{"formula": "PdY", "sg": "#63", "xc": "r2SCAN meta-GGA", "formation energy [eV/atom]": -0.9, "measured": "PdY (phase not stated): formation enthalpy -190 kJ/mol, or -0.984 eV/atom (298 K, high temperature calorimetry)"}
{"formula": "BaO₆SrWZn", "sg": "#216", "xc": "r²SCAN+rVV10", "shear modulus [GPa]": 71, "Young's modulus [GPa]": 185}
{"formula": "B₂FeMn", "sg": "#26", "xc": "r2SCAN meta-GGA", "density [g/cm³]": 6.61, "energy above competing phases [meV/atom]": 18, "cohesive energy [eV/atom]": 5.44, "states at Fermi level [per eV per atom]": 0.46}
{"formula": "C₃Ta₂Tb₂ (0 0 1)", "sg": "#12", "xc": "r2SCAN meta-GGA", "remark": "on the C side of (001), N next to Tb, H to C", "energy of NH3's fragments side by side in r2SCAN [eV]": -1.79}
{"formula": "Nb₄O₁₃Ra₃", "sg": "#15", "xc": "r2SCAN meta-GGA", "density [g/cm³]": 5.17, "energy above competing phases [meV/atom]": 130, "cohesive energy [eV/atom]": 6.32}
{"formula": "Ag₂Al₂SeTe₃", "sg": "#5", "xc": "HSE06 with spin-orbit coupling where it matters, averaged at 300 K, over all directions", "mean hole mass in HSE06 [mₑ]": 0.52}
{"formula": "BaO₉V₄", "sg": "#13", "xc": "HSE06 hybrid DFT", "remark": "the magnetic order is undecided", "largest atomic moment [μB]": 0.76, "magnetisation [T]": 0.00}
{"formula": "BaCu₂Pd₃", "sg": "#191", "xc": "r2SCAN meta-GGA", "shear modulus [GPa]": 45, "Young's modulus [GPa]": 117}
{"formula": "Zr2TiN", "sg": "Immm", "case": "(103) surface", "xc": "r2SCAN meta-GGA", "remark": "on (103), O next to Zr, H to Ti and Zr", "energy of H2O's fragments side by side in r2SCAN [eV]": -3.47}
{"formula": "ordered Hg₀.₆Cd₀.₄", "sg": "#43", "xc": "r²SCAN+rVV10", "remark": "with most of the surface rearranged", "elongation of the equilibrium shape": 1.05, "flatness of the equilibrium shape": 1.025, "share of the equilibrium shape on its main form of face [%]": 34, "mean surface energy of the equilibrium shape [J/m²]": 0.55, "formation energy of a 5 nm particle [eV per atom]": 0.117, "sphericity of the equilibrium shape": 0.95}
{"formula": "ordered Mg₀.₂Hg₀.₈Te (1 0 0)", "sg": "#119", "case": "against: water", "xc": "HSE06, as a correction to r²SCAN+rVV10", "ionisation energy by HSE06 [eV]": 5.32, "electron affinity by HSE06 [eV]": 4.73}
{"formula": "Cs2BiSb2", "sg": "Fmmm", "xc": "r²SCANh", "calculated band gap [eV]": 0.7}
{"formula": "CdNi₄Sb₁₂", "sg": "#204", "xc": "r²SCAN+rVV10", "density [g/cm³]": 7.72, "energy above competing phases [meV/atom]": 43, "cohesive energy [eV/atom]": 3.29, "states at Fermi level [per eV per atom]": 0.56}
{"formula": "As₁₆HfHg₇", "sg": "#1", "xc": "r²SCAN+rVV10", "formation energy [eV/atom]": 0.0}
{"formula": "C40 chromium disilicide", "xc": "GW (G0W0@r²SCAN)", "calculated band gap [eV]": 0.5, "measured": "band gap 0.35 eV (C40 hexagonal, indirect)"}
{"formula": "monticellite (CaMgSiO4)", "sg": "Pnma", "case": "In on Ca's site", "xc": "the study of a defect in HSE06 (with r²SCAN's lattice and size correction)", "defect's donor level by HSE06, below the conduction-band bottom [eV]": 1.63, "defect's acceptor level by HSE06, above the valence-band top [eV]": 4.91, "defect's deepest level by HSE06, from the nearer band edge [eV]": 1.63}
{"formula": "As₂Ge₂Zr₅", "sg": "#64", "xc": "r2SCAN meta-GGA", "bulk modulus [GPa]": 132}
{"formula": "EuZn₅ (11-20)", "sg": "#191", "xc": "r²SCAN+rVV10", "work function [eV]": 3.7}
{"formula": "Al₃C₅Hf₃", "sg": "#194", "case": "Si at infinite dilution", "xc": "DFT (PBEsol)", "heat of solution of Si on C's site [eV]": 1.88, "heat of solution of Si on C's site at saturation [eV]": 2.06, "change of volume by one atom of Si on C's site [Å³]": 13.3}
{"formula": "AgAlCdTe₃", "sg": "#20", "xc": "HSE06 hybrid DFT", "calculated least direct gap [eV]": 1.87}
{"formula": "Ba₂₄O₄₈TeW₇", "sg": "#225", "xc": "HSE06 hybrid DFT", "formation energy [eV/atom]": -2.6}
{"formula": "Al₃La₂Si", "sg": "#25", "xc": "r2SCAN meta-GGA", "energy of the cheapest swap of two unlike atoms [eV]": -0.04}
{"formula": "V2CN", "sg": "R-3m", "xc": "r2SCAN meta-GGA", "formation energy [eV/atom]": -0.9}
{"formula": "Bi₃OSe₃", "sg": "#176", "xc": "r²SCAN+rVV10", "formation energy [eV/atom]": -0.5}
{"formula": "PtSiZr₄", "sg": "#124", "xc": "r2SCAN meta-GGA", "energy of the cheapest swap of two unlike atoms [eV]": 0.19}
{"formula": "cubic dysprosium(III) oxide", "xc": "HSE06 hybrid DFT", "remark": "4f levels left out", "calculated least direct gap [eV]": 5.50, "calculated band gap with spin-orbit coupling [eV]": 5.46, "measured": "band gap 5.0 eV"}
{"formula": "Fe₁₄MnSi", "sg": "#65", "case": "Clᵢ", "xc": "r2SCAN meta-GGA", "binding energy of one added Cl atom [eV]": -3.65, "volume that one added Cl atom takes up [Å³]": 22.6, "change of the cell's net moment with one Cl atom added [μB]": 1.69}
{"formula": "CrMn₂O₆Sb", "sg": "#146", "xc": "r²SCAN+U+rVV10", "density [g/cm³]": 5.61, "energy above competing phases [meV/atom]": -6}
{"formula": "CuF₄Hg", "sg": "#140", "xc": "r2SCAN meta-GGA", "magnetic moment [μB/atom]": 0.0}
{"formula": "TaGe2", "sg": "P6222", "xc": "r2SCAN meta-GGA", "density [g/cm³]": 11.27, "energy above competing phases [meV/atom]": 26, "cohesive energy [eV/atom]": 5.41, "states at Fermi level [per eV per atom]": 0.39, "measured": "density 11.392 g/cm³ (CrSi2 type, X-ray density)"}
{"formula": "copper indium ditelluride", "sg": "#122", "xc": "HSE06+D3", "volume [Å³/atom]": 29, "measured": "volume 29.33 Å³/atom (diffraction)"}
{"formula": "Hf₂MgNi₉", "sg": "#166", "xc": "r2SCAN meta-GGA", "formation energy [eV/atom]": -0.3}